Compound; Symmetry; Case; observed; Method; Remark; Cell volume per atom [Å3/atom]
C20H14N2O8; No. 2; -; volume 9.84 Å³/atom (296 K, diffraction); r2SCAN+D4; -; 9
MnCo2Al3; P4/mmm; -; -; r²SCAN; doubtful: the cell isn't fully relaxed; 12
WV3O8; Immm; -; -; GGA-PBEsol; -; 10
TiFe4Al8; No. 139; under 5 GPa pressure; -; r2SCAN+rVV10; doubtful; 13
Au2B2S2TeSe; No. 5; -; -; HSE; -; 19
K4WO5; No. 79; -; -; SevenNet-l3i5 (machine-learned potential); -; 19
Zr3Pd2NiAl3; No. 189; -; -; GGA-PBEsol; -; 17
NaCl-type cadmium telluride; -; -; CdTe (F-43m): volume 34.01 Å³/atom (diffraction); PET-MAD-S 1.6 (machine-learned potential); -; 28
RhSn; P213; at 4.5 GPa; RhSn (P213) at ambient pressure: volume 16.92 Å³/atom (diffraction); PET-OMAD-S (machine-learned potential); -; 16
4H-zinc sulphide; No. 186; biaxial ε_∥ = +1%, (11-20) plane; unstrained ZnS (4-layer polytype, P63mc): volume 19.81 Å³/atom (diffraction); r²SCAN; -; 20
K2FeSe2O6; No. 166; -; -; B3LYP; -; 16
KNaNb2O6 (KNN); No. 8; -; -; r²SCAN; -; 13
Rb2PbCd2Se4; No. 12; under 4 GPa pressure; -; DFT-LDA; -; 26
chalcopyrite cadmium silicon arsenide; -; under 1 GPa pressure; -; SCAN+rVV10; -; 23
YGaSnSi; P4/mmm; +2% biaxial strain in the (110) plane; -; r²SCAN; -; 22
SrHfO3 (strontium hafnate); No. 167; -; -; MACE-MPA-0 (machine-learned potential); -; 14